Simulation summary

At the HSE06@PBE level, HfSnSSe₃ [P3m1] (+3% biaxial strain parallel to (0001)) shows a calculated Eg^dir of 1.813 eV.
According to DFT (r2SCAN), hcp Ru [P63/mmc] has a density of states within about 0.2 eV of the Fermi energy of 0.757 states/eV per atom and a Fermi-surface average of vF of 7.124 10⁵ m/s.
At the DFT-PBEsol level, hexagonal ZnTe [P6₃mc] shows a lattice constant a of 4.278 angstrom, a unit cell dimension c of 7.044 angstrom, a crystallographic density Dx of 5.741 g/cm³, a nearest-neighbor distance averaged over all atoms of 2.626 angstrom, a d_min(Zn–first shell) of 2.626 angstrom and a maximum first-shell bond length around zinc of 2.631 angstrom. Experiment gives it a = 4.27, c = 6.99 Å (diffraction). Experiment gives ZnTe (F-43m) a density of 5.65 g/cm³.
According to DFT-PBE, MnFe₃ [C2/m] (-1% biaxial strain parallel to (001)) (remark: doubtful) has a lattice constant a of 8.211 angstrom, a unit-cell edge length b of 2.450 angstrom, a unit cell dimension c of 4.371 angstrom, a crystallographic density Dx of 8.507 g/cm³, a nearest-neighbor distance averaged over all atoms of 2.450 angstrom and a d_min(Fe–first shell) of 2.450 angstrom.
At the PET-OMat-S (machine-learned potential) level, Be₃Mn [Pm3̄m] shows a cell volume per atom of 8.6 Å^3/atom.
According to DFT-PBE, high-temperature hexagonal CsCuCl3 [P63/mmc] (at 2 GPa) has a density of states within about 0.2 eV of the Fermi energy of 0.725 states/eV per atom, a spin polarization near the Fermi level of -94.79 % and a highest spin magnetic moment among all atomic sites of 0.526 μ_B. As measured, CsCuCl3 (hexagonal, P6122) at ambient pressure has an ordered moment of 0.58 μB (for Cu, 4.2 K).
According to PBE+D3(BJ), TaW2SnSe3S5 [P3m1] (+2.4% biaxial strain in the (0001) plane) (remark: doubtful: the k-mesh, or the interpolation on it, may be too coarse) has a cell volume per atom of 20.4 Å^3/atom.
According to DFT-PBE, VSi2 [I4/mmm] has a density of states within about 0.2 eV of the Fermi energy of 0.412 states/eV per atom and a Fermi-surface average of vF of 4.957 10⁵ m/s.
At the DFT-PBE level, a sheet of PtPI (+4% biaxial strain in its plane) (remark: doubtful) shows an ionization potential of 4.39 eV.
According to revPBE+D3, S [P3₁21] (remark: doubtful) has a me* of 1.35 m_0.
At the AM05 level, Zn₃InAlO₆ [R3m] shows a calculated Eg^dir of 0.334 eV.
According to DFT-PBEsol, ZnGa6SiN8 [P-42m] (+3.6% shear strain between [110] and [001]) has a nearest-neighbor distance averaged over all atoms of 1.865 angstrom, a d_min(Si–first shell) of 1.765 angstrom and a maximum first-shell bond length around silicon of 1.782 angstrom.
At the DFT-PBEsol level, Sr₂HfPbO₆ [Amm2] shows a calculated Eg^dir of 1.356 eV.
At the DFT-PBEsol level, In₆P₃As₂Sb [P4̄m2] ([110] axis strained uniaxially by -3.6%) shows a lattice constant a of 4.238 angstrom, a unit cell dimension c of 18.39 angstrom, a crystallographic density Dx of 5.302 g/cm³, a nearest-neighbor distance averaged over all atoms of 2.591 angstrom, a d_min(In–first shell) of 2.565 angstrom and a maximum first-shell bond length around indium of 2.759 angstrom.
At the rev-vdW-DF2 level, WHfTe₄ [P3m1] (under 6 GPa) shows a cell volume per atom of 24.6 Å^3/atom.
According to DFT (LDA), rocksalt KF has a cell volume per atom of 17.1 Å^3/atom. Measurements on KF (Fm-3m) find a volume of 19.11 Å³/atom (diffraction).
According to DFT-PBEsol, ordered Zr₀.₅Ti₀.₅N [P6̄m2] (-1.5% biaxial strain parallel to (0001)) (remark: without LO-TO splitting) has a top zone-centre optical mode of 685 cm⁻¹.
At the PW91 level, Y3Ni6Si2 [Im-3m] shows a calculated band gap of 0.00 eV.
According to PET-OMat-S (machine-learned potential), Zr3NiSi4 [Pm] has a minimum optical phonon frequency ω_min at the Γ point (imaginary modes negative) of 103.2 cm⁻¹.
According to hybrid DFT (HSE06), anti-CdCl2-type Cs₂O [R3̄m] has a calculated Eg^dir of 2.553 eV. In experiments on it, the smallest direct gap is 2.2 eV (powder, 4.2 K, optical absorption).
At the DFT (LDA) level, Li₂SnN₂ [P3̄m1] (shear strain of +2.25% between the [0001] and [11̄00] directions) shows a calculated band gap of 2.07 eV.
At the DFT-PBE level, Pb₂TiSnO₆ [Pmm2] (+1% biaxial strain parallel to (001)) shows a strain energy Es of 1.345 meV per atom and a half-trace of the in-plane stress tensor (compression negative) of 1.703 GPa.
At the DFT-PBEsol level, ZrO₂ [Pbcn] (remark: without LO-TO splitting) shows a top zone-centre optical mode of 757 cm⁻¹. In the lab, ZrO2 (monoclinic, P21/c) shows a highest zone-centre phonon of 757 cm⁻¹ (highest Raman-active mode, Raman spectroscopy).
At the MACE-MPA-0 (machine-learned potential) level, CrVO₂S₂ [Cmmm] shows a minimum optical phonon frequency ω_min at the Γ point (imaginary modes negative) of -53.52 cm⁻¹.
According to HSE06@PBE, a freestanding sheet of ordered GeS₀.₅Se₀.₅ (under an in-plane biaxial strain of +2.4%) has a calculated Eg^dir of 1.988 eV.
At the PBE+D3(BJ) level, 1T-TaSe₂ (ε_biax = -4.5% in the (0001) plane, all other strains zero) shows a density of states within about 0.2 eV of the Fermi energy of 0.434 states/eV per atom, a Fermi-surface average of vF of 6.778 10⁵ m/s, a strain energy Es of 54.96 meV per atom and a half-trace of the in-plane stress tensor (compression negative) of -10.12 GPa.
At the optB88-vdW level, MoP [P-6m2] (-2.4% biaxial strain in the (0001) plane) shows a minimum optical phonon frequency ω_min at the Γ point (imaginary modes negative) of 401.7 cm⁻¹.
At the SevenNet-l3i5 (machine-learned potential) level, Ti₂MoN₃ [Immm] shows a bulk modulus B0 of 253 GPa.
At the DFT-PBE level, GaTiTaO₆ [P4₂nm] (under 2.5 GPa) shows a lattice constant a of 4.660 angstrom, a unit cell dimension c of 9.044 angstrom, a crystallographic density Dx of 6.672 g/cm³, a nearest-neighbor distance averaged over all atoms of 1.976 angstrom, a d_min(Ta–first shell) of 1.990 angstrom and a maximum first-shell bond length around tantalum of 2.006 angstrom.
At the DFT-PBE level, Ca₄PBiO [I4mm] (+1% biaxial strain parallel to (100)) (remark: without LO-TO splitting) shows a top zone-centre optical mode of 360 cm⁻¹.
At the SevenNet-l3i5 (machine-learned potential) level, LaPb2NbO6 [Pmm2] shows an E_f of -2.16 eV per atom.
According to DFT-PBE, YbSi [Cmcm] (ε_biax = +3% in the (100) plane, all other strains zero) (remark: doubtful) has a density of states within about 0.2 eV of the Fermi energy of 0.397 states/eV per atom, a Fermi-surface average of vF of 4.174 10⁵ m/s and a strain energy Es of 16.64 meV per atom.